Compound; Symmetry; System; Method; Remark; Volume [Å³/atom]; expt.
rock-salt InSe; Fm-3m; +1.5% biaxial strain in the (001) plane; TPSS; doubtful: the k-mesh, or the interpolation on it, may be too coarse; 25.9; -
BaLuO6I; P312; +2% biaxial strain in the (0001) plane; MACE-MPA-0 (machine-learned potential); -; 17.6; -
tetragonal AuCu2VSe4; P-42m; -; DFT (PBEsol); -; 22.5; -
SrMgTi2N4; P4mm; -; PET-OMat-S (machine-learned potential); -; 13.7; -
tetragonal Bi2O2Te; I4/mmm; +3% [001] uniaxial strain; TM; -; 20.3; -
Cu3AlS4; I-42m; +1.5% uniaxial strain along [001]; DFT (PBEsol); -; 17.5; -
Na2GeBr2Cl2; Cmmm; -; HSE06 hybrid DFT; -; 27.6; -
Zr3Mn2Pd; P4/mmm; -; DFT (PBEsol); -; 16.4; -
cubic TiVMoCo; F-43m; -; SG4; -; 13.3; -
tetragonal LaCdZnAl2; I-4m2; -; DFT (PBEsol); -; 21.0; -
Al5PSb4; I-4; +2.4% biaxial strain in the (001) plane; PET-OMAD-S (machine-learned potential); -; 27.7; -
orthorhombic Pt2CuIn; Cmmm; -; optB86b-vdW; -; 15.7; -
V3SnN; Pm-3m; -; HSE06 hybrid DFT; -; 12.6; -
rhombohedral Mg5S2Se2Te; R3m; -; AM05; -; 26.2; -
cubic Rh2CuPb; Fm-3m; -; DFT (PBEsol); -; 15.1; -
Y3H3I2ClBr3; Cm; -; PET-OMat-S+D3(BJ) (machine-learned potential); -; 23.0; -
rhombohedral Y2ScAlS6; R3; -; HSE06 hybrid DFT; -; 21.7; -
Al4P2AsSb; Pmm2; -; PBEsol+D3(BJ)-ATM+SOC; -; 22.4; -
CrFe2ScN; P4/mmm; -; PET-OMat-S (machine-learned potential); -; 11.7; -
orthorhombic Cd3S2Se; Immm; -; DFT (PBEsol); -; 20.5; -
rhombohedral W4Ru3; R3m; -; r²SCAN+D3(BJ)-ATM+SOC; -; 15.1; -
tetragonal ZnCN2; I-42d; -0.5% [110] uniaxial strain; PET-OMAD-S+D3(BJ) (machine-learned potential); -; 12.6; unstrained ZnCN2 (I-42d): volume = 13.16 Å³/atom (293 K, diffraction)
beta-TeO3; -; +3% [0001] uniaxial strain; r2SCAN meta-GGA; -; 11.5; unstrained TeO3 (R-3c): volume = 11.35 Å³/atom (diffraction)
hexagonal W2N; P63/mmc; -; OFR2; -; 12.1; -
tetragonal Ba2CdTe2F2; P-4m2; -; PBEsol+D3; -; 27.2; -
orthorhombic TiMo2TaSi4; Pmm2; -3% [010] uniaxial strain; HSE06 hybrid DFT; -; 14.6; -
LaZnAl2Si; Fmm2; -; DFT (PBEsol); -; 18.9; -
MgZrZn; P4/nmm; +2.4% biaxial strain in the (001) plane; DFT (PBEsol); -; 19.3; -
cubic Ni7Ge; Fm-3m; (001) in-plane biaxial strain of +2.4%; DFT (PBEsol); -; 10.8; -
ε-FeSi-type NiSi; -; -; MACE-MPA-0 (machine-learned potential); -; 11.2; NiSi (Pnma): volume = 12.15 Å³/atom (diffraction)
orthorhombic V5Ir; Cmmm; -; DFT (PBEsol); -; 13.0; -
monoclinic Sr2Ni2In3Sn3; C2; -; r²SCAN+rVV10; -; 24.0; -